First-principles data

Compound	Space group	Case	Theory	Volume [Å³ per atom]	observed
Cs2HfI6	Fm-3m	-	LDA	40	volume = 43.46 Å³/atom (diffraction)
cubic Cu4AgHf	F-43m, cubic	-	GGA-PBEsol	13	-
orthorhombic Al6IrCo2Ti3	Cmmm, orthorhombic	-	rev-vdW-DF2	14	-
cubic MgO2	Pa-3, cubic	(001) in-plane biaxial strain of -3%	GAM	9	-
tetragonal In2SeCl4	I4/mmm, tetragonal	-	GGA-PBEsol	29	-
hexagonal Ga2S3	P61, hexagonal	(0001) in-plane biaxial strain of -2%	MACE-MPA-0 (machine-learned potential)	22	unstrained Ga2S3 (Cc): volume = 21.34 Å³/atom (294 K, diffraction)
GeSe2	P3121	-	SevenNet-0 (machine-learned potential)	28	-
monoclinic ordered Zn0.5Cd0.5Se0.75Te0.25	Pm, monoclinic	-	optB88-vdW	28	-
La3NbO7	Cmcm	-	r2SCAN+D3(BJ)-ATM	15	volume = 15.01 Å³/atom (diffraction)
trigonal ordered Si0.4375Ge0.5625	P3m1, trigonal	-	HSE	22	-
rhombohedral IrV3GeSi3	R3, rhombohedral	-	N12	13	-
rhombohedral AlGaY3Sb5	R3m, rhombohedral	-	GGA-PBEsol	35	-
YSc2InN4	P4/mmm	+2% biaxial strain in the (001) plane	SOGGA	13	-
rhombohedral RhCe2	R-3m, rhombohedral	-	HSE	23	-
tetragonal Cu2ZrSc3	P4/mmm, tetragonal	(001) in-plane biaxial strain of +2.4%	r²SCAN	20	-
trigonal Al4Ga2P3As3	P3m1, trigonal	-	r²SCAN	22	-
Zr2GaC	P63/mmc	-	rev-vdW-DF2	17	-
cubic PdCs2I6	Fm-3m, cubic	-	r²SCAN	42	-
monoclinic Sr3Ba3P3ICl2	Cm, monoclinic	(001) in-plane biaxial strain of -3.6%	HSE	33	-
rhombohedral Bi3SbSe6	R3m, rhombohedral	-	LDA	27	-
monoclinic CsHS	P21/m, monoclinic	(010) in-plane biaxial strain of +1%	PET-OMAD-S (machine-learned potential)	30	-
tetragonal Cu2PtSc	P4/mmm, tetragonal	pressurized to 10 GPa	GGA-PBEsol	14	-
tetragonal AlAu2Cd	P4/mmm, tetragonal	-	GGA-PBEsol	17	-
Fe4Sn3	I4/mmm	-	HSE	18	-
trigonal Be5MgS2Te4	P3m1, trigonal	+1.5% [0001] uniaxial strain	r2SCAN+SOC	22	-
tetragonal AgMo7	P4/mmm, tetragonal	-	GGA-PBEsol	16	-
cubic AlZnRh2	Fm-3m, cubic	+2% [001] uniaxial strain	MACE-MPA-0 (machine-learned potential)	14	-
rhombohedral ordered Sn0.1Ge0.3Si0.6	R3m, rhombohedral	(0001) in-plane biaxial strain of +2.4%	GFN1-xTB (tight binding)	24	-
Sc2Zr2CoNiZn2	I4mm	-	r2SCAN+SOC	17	-
Ga2Al2N3P	Cmm2	+1.5% biaxial strain in the (001) plane	GGA-PBEsol	13	-
tetragonal Ni2Zr2Ca	I4/mmm, tetragonal	-	rev-vdW-DF2	20	-
trigonal Al3PtZr2	P3m1, trigonal	-	SevenNet-0 (machine-learned potential)	18	-